Computed values

Q: What does GGA-PBEsol give for monoclinic Y2O3 (C2/m, monoclinic) (under biaxial strain of +3% in the (010) plane)?
A: The mean electron mass is 1.04 m_e.

Measurements on Cu3VS4 (P-43m) find a band gap of 1.3 eV (infrared absorption edge).
Task: estimate the evGW@r2SCAN result for sulvanite Cu3VS4 (P-43m).
Answer: calculated band gap 2.49 eV

Q: What does vdW-DF3-opt1 give for WPd7 (I4/mmm)?
A: The calculated band gap is 0.00 eV.

Q: What does vdW-DF-C09 give for rhombohedral CaFeSb2O6 (R3, rhombohedral)?
A: The largest spin moment on one atom is 3.742 μB.

Task: estimate the SevenNet-0 (machine-learned potential) result for tetragonal ZrNiPdSi2 (I-4m2, tetragonal).
Answer: shear modulus (Hill average) 44.58 GPa, Young's modulus (Hill average) 123.4 GPa, elastic constant C11 204.3 GPa, elastic constant C12 155.3 GPa, elastic constant C13 157.7 GPa and elastic constant C33 257.8 GPa

Task: estimate the HSE result for Cs2CaCd2S4 (C2/m) (remark: without LO-TO splitting).
Answer: top optical phonon 294 cm-1

Task: estimate the r²SCAN result for tetragonal CaAg2Si2 (I4/mmm, tetragonal) (under biaxial strain of -2.4% in the (100) plane).
Answer: density of states within about 0.2 eV of the Fermi level 0.262 states/eV per atom, energy relative to the unstrained cell 12.92 meV/atom and mean in-plane stress, positive in tension -4.710 GPa

Task: estimate the DFT-LDA result for rhombohedral Sr2TeI2 (R-3m, rhombohedral).
Answer: hole mass (harmonic mean over directions) 0.512 m_e, shear modulus (Hill average) 11.34 GPa, Young's modulus (Hill average) 29.21 GPa, elastic constant C11 42.45 GPa and elastic constant C12 13.43 GPa

Task: estimate the PET-OMat-S (machine-learned potential) result for tetragonal Mn2AlAu (P4/mmm, tetragonal).
Answer: bulk modulus 130 GPa

Task: estimate the r2SCAN+rVV10 result for CaLaPt2Si4 (Amm2) (on the lattice of CaLaNi2Si4).
Answer: density of states within about 0.2 eV of the Fermi level 0.330 states/eV per atom

Task: estimate the GW (G₀W₀@HSE06) result for orthorhombic Pb2In2O5 (Immm, orthorhombic).
Answer: calculated band gap 2.51 eV

Experiment gives CdTiO3 (Pnma) a shear modulus of 98 GPa (perovskite, isotropic aggregate), a longitudinal speed of sound of 7.36 km/s (perovskite structure, polycrystal, bulk density 6.11 g/cm3) and a transverse speed of sound of 3.94 km/s (perovskite structure, polycrystal, bulk density 6.11 g/cm3).
Task: estimate the r²SCAN result for orthorhombic CdTiO3 (Pnma, orthorhombic).
Answer: shear modulus (Hill average) 98.40 GPa, Young's modulus (Hill average) 255.5 GPa, Poisson's ratio (Hill average) 0.298, longitudinal speed of sound in a polycrystal 7.370 km/s and transverse speed of sound in a polycrystal 3.951 km/s

Task: estimate the GGA-PBEsol result for monoclinic NbMo2Pt2Si6 (Cm, monoclinic).
Answer: density of states within about 0.4 eV of the Fermi level 0.506 states/eV per atom

Q: What does r²SCAN give for Mg2CdHgTe4 (I-4)?
A: The hole mass (harmonic mean over directions) is 0.309 m_e.

Q: What does DFT-LDA give for tetragonal Hf8Pt (I4/mmm, tetragonal)?
A: The calculated band gap is 0.00 eV.

Task: estimate the r²SCAN result for orthorhombic PbSn2Se3 (Immm, orthorhombic) (under biaxial strain of +0.75% in the (001) plane).
Answer: calculated band gap 0.00 eV